## Mo2TiS4Se2, atomically thin sheet
GGA-PBE results
⟨d_NN⟩: 2.430 Å
thickness between the outermost atoms: 3.541 Å
lattice parameter a: 3.276 Å
lattice parameter b: 17.29 Å
average Mo-site bond length (6 nearest neighbors): 2.495 Å

## NbHfSr2O6 (space group P4/mmm)
SevenNet-0 (machine-learned potential) results
atomic volume: 14.0 Å^3/atom

## Se (selenium) (space group P3_121)
r²SCAN+rVV10 results
remark: doubtful: it relaxed to a cell whose proportions differ from the given one's by over 8%
total energy with respect to the C2/m structure: -187.6 meV/atom

## Al5CuAg4 (space group P-6m2), [11-20]–[0001] shear strain: +3.38%
LDA results
near-Fermi-level density of states (DOS, window half-width ≈ 0.2 eV): 0.267 states/eV per atom
strain-induced change in total energy: 2.331 meV/atom
shear stress component: 1.363 GPa

## γ-lithium arsenate (space group Pnma), under biaxial strain of +0.75% in the (001) plane
GGA-PBE results
atomic volume: 11.2 Å^3/atom

## SnPbSSe (space group Amm2), [100] axis strained by +1.6%, remaining dimensions unchanged
rev-vdW-DF2 results
⟨d_NN⟩: 2.722 Å
minimum first-shell distance around Se: 2.699 Å
distance from Se to its farthest first-shell neighbor: 3.036 Å

## ordered Zr0.5Hf0.5N (space group P-6m2), using the ZrTiN2 cell parameters
GGA-PBEsol results
near-Fermi-level density of states (DOS, window half-width ≈ 0.2 eV): 0.228 states/eV per atom

## Ag2InScO4 (space group P-3m1)
HSEsol results
calculated band gap E_g: 2.14 eV

## ordered InP0.5As0.5 (space group P-4m2), under biaxial strain of +1% in the (001) plane
GFN1-xTB (tight binding) results
strain-induced change in total energy: 0.995 meV/atom
mean biaxial stress (tension positive): 0.586 GPa

## RuAuC2O6 (space group R-3)
WC results
remark: doubtful: it includes the strain energy of another functional's geometry
formation enthalpy: -0.81 eV per atom

## Zr2SrSnO6 (space group Amm2)
MACE-MPA-0 (machine-learned potential) results
softest optical mode frequency at q = 0 (negative if unstable): -97.95 cm^-1

## HfW3S8 (space group P-6m2)
r²SCAN results
near-Fermi-level density of states (DOS, window half-width ≈ 0.4 eV): 0.090 states/eV per atom

## PtPd5GeSi2 (space group Amm2)
r²SCAN results
atomic volume: 14.7 Å^3/atom

## ZrTiO4 (space group I-4m2), +2.4% uniaxial strain along [110]
LDA results
strain-induced change in total energy: 2.965 meV/atom
uniaxial stress (+ tensile, − compressive): 3.299 GPa

## Ag8YRb (space group C2/m)
GGA-PBE results
average Rb-site bond length (20 nearest neighbors): 3.801 Å

## GaIn3N3As (space group Amm2)
GGA-PBE results
atomic volume: 18.0 Å^3/atom

## ZnSiN2 (zinc silicon nitride) (space group R3m), under biaxial strain of -0.8% in the (0001) plane
PBE+D3(BJ) results
strain perpendicular to the (0001) plane: 0.400 %

## Ag2Co (space group Fm-3m)
EAM (force field) results
softest optical mode frequency at q = 0 (negative if unstable): 137.9 cm^-1

## Pt6AgZn (space group P4/mmm), -1% uniaxial strain along [100]
PET-OMAD-S (machine-learned potential) results
atomic volume: 14.9 Å^3/atom

## CsCl-type CsBr (space group Pm-3m), at 3 GPa
PBEsol+D3 results
effective mass of electrons: 0.46 mₑ

## ordered Cd0.5Zn0.5S (space group P3m1)
GGA-PBEsol results
atomic volume: 21.9 Å^3/atom

## CuAl (space group R-3m)
PW91 results
atomic volume: 13.7 Å^3/atom
experiment: CuAl (C2/m): volume = 14.03 Å³/atom (diffraction)

## NbKSe3 (space group R3m)
GGA-PBE results
formation enthalpy: -0.80 eV per atom

## ordered Ga0.75Al0.25As0.5Sb0.5 (space group Pmm2)
SevenNet-0 (machine-learned potential) results
B_0: 48 GPa

## Na2O (sodium oxide) (space group Pnma)
HSE06@PBE results
calculated band gap E_g: 3.29 eV

## FePd3PtNi3 (space group P-4m2), on the lattice of FeCo3PtNi3
r²SCAN results
near-Fermi-level density of states (DOS, window half-width ≈ 0.2 eV): 0.699 states/eV per atom
spin polarization ratio near the Fermi energy: -53.55 %
largest local spin magnetic moment μ_spin: 3.100 μB

## SnMoTe4 (space group P2/m)
r²SCAN results
near-Fermi-level density of states (DOS, window half-width ≈ 0.2 eV): 0.615 states/eV per atom

## HfNiGeSi (space group Pm), on the lattice of TiNiGeSi
GGA-PBE results
near-Fermi-level density of states (DOS, window half-width ≈ 0.2 eV): 0.498 states/eV per atom

## ordered W0.5Mo0.5S1.5Te0.5 (space group P2_1/m)
rVV10 results
atomic volume: 20.7 Å^3/atom

## anatase-type zirconia, under biaxial strain of -1% in the (001) plane
r²SCAN results
remark: without LO-TO splitting
highest optical phonon frequency at Γ: 642 cm^-1
experiment: unstrained ZrO2 (monoclinic, P21/c): highest zone-centre phonon = 753 cm⁻¹ (powder, Raman spectroscopy)

## LaCu2InO4 (space group C2/m)
GGA-PBE results
lattice parameter a: 11.69 Å
lattice parameter b: 3.643 Å
c: 6.256 Å
volumetric mass density: 5.636 g/cm3
⟨d_NN⟩: 1.945 Å
angle between the a and c axes of the conventional cell: 100.3 deg

## TaSi3C2Ge2 (space group Pm)
r²SCAN results
atomic volume: 15.6 Å^3/atom